MACE-MPA-0 (machine-learned potential) gives CaPd₂GeSi (No. 129) an atomic volume of 18.5 A^3/atom. AFQMC gives zinc(II) selenide an atomic volume of 22.7 A^3/atom. Measurements on it find a volume of 22.55 Å³/atom (diffraction). r2SCAN gives ordered LaCoSi₁.₅Ge₁.₅ (No. 31) ((2,2) superlattice) an atomic volume of 17.6 A^3/atom. r2SCAN predicts that LuScNi2Al4 (C2/m) (2 + 2 superlattice) has an atomic volume of 16.3 A^3/atom. HSE06 gives BaSr₂TeS₂ (No. 9) an atomic volume of 32.7 A^3/atom. OFR2 predicts that NiAs-type aluminium arsenide has an atomic volume of 18.0 A^3/atom. As measured, AlAs (F-43m) has a volume of 22.67 Å³/atom (diffraction). PET-OMat-S (machine-learned potential) gives CaLaCu₂Ge₄ (No. 38) an atomic volume of 20.1 A^3/atom. PET-OMat-S (machine-learned potential) gives B1 yttrium mononitride an atomic volume of 14.7 A^3/atom. Experimentally, it has a volume of 14.50 Å³/atom (diffraction). MACE-MPA-0 (machine-learned potential) gives ordered Mg₀.₅Cd₀.₅Te (No. 59) ((4,4) superlattice) an atomic volume of 28.0 A^3/atom. PBEsol predicts that scheelite-type BaMoO4 (I41/a) has an atomic volume of 16.4 A^3/atom. As measured, it has a volume of 16.67 Å³/atom (298 K, diffraction). r2SCAN predicts that MgGeP2 (R3m) has an atomic volume of 22.5 A^3/atom. PET-OMAD-S (machine-learned potential) gives ordered ZnSn₀.₅Ge₀.₅As₂ (No. 7) ((2,2) superlattice) (remark: doubtful: a label or description may not fit the structure that was computed) an atomic volume of 23.8 A^3/atom. PBEsol predicts that BaGa₃Si (No. 107) has an atomic volume of 21.6 A^3/atom. PBEsol gives TaIrP (No. 62) an atomic volume of 14.2 A^3/atom. r2SCAN predicts that A15 V3Sn (Pm-3n) has an atomic volume of 15.0 A^3/atom. As measured, it has a volume of 15.44 Å³/atom (diffraction). PBEsol gives ordered Mo₁.₅W₁.₅Ge (No. 155) ((1,1) superlattice) an atomic volume of 14.9 A^3/atom. PET-OMat-S (machine-learned potential) gives Ta2Mo2CoIrRh2 (Pmmm) (2 + 2 superlattice) an atomic volume of 15.0 A^3/atom. MACE-MPA-0 (machine-learned potential) gives Ti₂Cu₅Ni₅ (No. 47) ((1,1) superlattice) an atomic volume of 12.1 A^3/atom. sX-LDA predicts that bcc gold has an atomic volume of 17.4 A^3/atom. Experimentally, Au (Fm-3m) has a volume of 16.88 Å³/atom (293 K, diffraction). r2SCAN gives AgCuCdSnSe₂S₂ (No. 5) ((1,1) superlattice) an atomic volume of 24.4 A^3/atom. PET-OMAD-S (machine-learned potential) predicts that A15 Mo3Si (Pm-3n) has an atomic volume of 14.3 A^3/atom. In the lab, it shows a volume of 14.64 Å³/atom (diffraction). PBEsol predicts that TaVCo₂Ni₂Si₆ (No. 6) ((1,1) superlattice) has an atomic volume of 13.4 A^3/atom. r2SCAN gives cubic antiperovskite Ba₃SnO an atomic volume of 32.6 A^3/atom. Experiment gives it a volume of 32.34 Å³/atom (diffraction). PET-OMat-S (machine-learned potential) gives V₁₀PtRh (No. 51) ((2,2) superlattice) an atomic volume of 13.5 A^3/atom. r2SCAN gives VMoGe₄ (No. 67) ((2,2) superlattice) an atomic volume of 14.8 A^3/atom. r2SCAN gives Li₂RuIrNi₂Ga₂ (No. 115) ((2,2) superlattice) an atomic volume of 12.1 A^3/atom. MACE-MPA-0 (machine-learned potential) gives cubic Laves phase GdAl₂ an atomic volume of 20.6 A^3/atom. TPSS predicts that NaAgCdSeS (No. 156) ((1,1) superlattice) has an atomic volume of 23.3 A^3/atom. r2SCAN gives CuSbTe2 (R-3m) an atomic volume of 35.6 A^3/atom. LDA predicts that Ba2Pt2InSnGe4 (P4mm) (1 + 1 superlattice) has an atomic volume of 22.3 A^3/atom. PET-OMat-S (machine-learned potential) predicts that Mn₃Co (No. 59) has an atomic volume of 10.5 A^3/atom. PET-MAD-S 1.6 (machine-learned potential) predicts that Ga₂BiAs (No. 115) has an atomic volume of 27.3 A^3/atom.